Compound & Symmetry & Case & Theory & Volume [Å³ per atom] & lab value \\
\hline
TaMo6 & R-3m & +2% biaxial strain in the (0001) plane & DFT-HSE06 & 16.1 & - \\
Lu$_2$CuAu & No. 225 & - & PET-OMat-S (machine-learned potential) & 20.7 & - \\
Mg$_2$Zn$_4$S$_5$Te & No. 143 & - & DFT (LDA) & 20.8 & - \\
gallium tantalate (GaTaO$_4$) & No. 65 & uniaxial [010] strain of +1% & optB88-vdW & 11.2 & - \\
chalcopyrite magnesium germanium arsenide & - & pressure: 1.5 GPa & DFT-PBEsol & 24.0 & - \\
InBiS$_3$ & No. 62 & - & MACE-MPA-0 (machine-learned potential) & 25.0 & - \\
palladium monogermanide (PdGe) & No. 198 & pressure: 15 GPa & DFT (LDA) & 14.0 & PdGe (Pnma) at ambient pressure: volume 15.75 Å³/atom (diffraction) \\
Ga$_2$AlAsSe$_2$S & No. 8 & - & DFT-HSE06 & 24.3 & - \\
MoPt2-type VNi$_2$ & - & uniaxial [001] strain of +2% & PET-OMAD-S (machine-learned potential) & 11.1 & unstrained VNi2 (Immm): volume 11.57 Å³/atom (diffraction) \\
barium iodide (BaI$_2$) & No. 139 & - & PET-OMat-S+D3(BJ) (machine-learned potential) & 46.7 & BaI2 (Pnma): volume 42.18 Å³/atom (diffraction) \\
ordered Ga$_{0.8}$Al$_{0.2}$N & No. 119 & - & PET-OMAD-S (machine-learned potential) & 11.2 & - \\
InAl$_3$PSb$_3$ & No. 160 & - & DFT-r2SCAN & 28.3 & - \\
ordered Hf$_{0.5}$Zr$_{0.5}$S$_2$ & No. 12 & - & DFT (LDA) & 21.5 & - \\
SrAl$_2$B$_2$O$_7$ & No. 155 & - & DFT-PBEsol & 14.0 & volume 13.84 Å³/atom (diffraction) \\
BaIn$_2$P$_2$ & No. 194 & - & PET-OMat-S (machine-learned potential) & 28.7 & BaIn2P2 (P21/m): volume 26.92 Å³/atom (90 K, diffraction) \\
TiMo$_5$Ge$_2$ & No. 115 & - & r²SCAN+SOC & 15.0 & - \\
CsCo$_2$P$_2$ & No. 139 & - & DFT-HSE06 & 19.2 & - \\
chalcopyrite AGSe & - & - & DFT-HSE06 & 25.1 & volume 24.42 Å³/atom (diffraction) \\
In4As3P & Cm & - & r²SCAN+rVV10 & 27.4 & - \\
YNiB$_2$ & No. 38 & uniaxial [100] strain of +2.25% & DFT-r2SCAN & 13.8 & - \\
Ba$_2$PdCu & No. 38 & - & DFT-r2SCAN & 31.6 & - \\
Sn2Pb2SSe2Te & Pmm2 & - & PET-MAD-S 1.6 (machine-learned potential) & 30.2 & - \\
lithium nitride (Li$_3$N) & No. 221 & uniaxial [001] strain of -1.5% & MS-PBEl & 14.4 & unstrained Li3N (P6/mmm): volume 11.36 Å³/atom (diffraction) \\
Zn$_2$CdS$_2$Se & No. 36 & - & AM05 & 22.1 & - \\
SnGeSiO$_6$ & No. 149 & under biaxial strain of -1.5% in the (0001) plane & rigid-ion Morse (force field) & 9.7 & - \\
Hg4MgSe4Te & Imm2 & - & DFT-PBEsol & 29.5 & - \\
PtRh3 & Cmmm & - & DFT (LDA) & 13.6 & - \\
CsRbInBr$_5$ & No. 47 & - & PBEsol+D3(BJ) & 36.3 & - \\
ZrWS3Te & P3m1 & - & r²SCAN+rVV10 & 22.1 & - \\
BaCaN12 & Pm & - & HSEsol+SOC & 14.2 & - \\
BaZnAg$_3$ & No. 107 & - & DFT-r2SCAN & 23.9 & - \\
Pb$_2$AlTaO$_6$ & No. 123 & - & MACE-MPA-0 (machine-learned potential) & 12.7 & - \\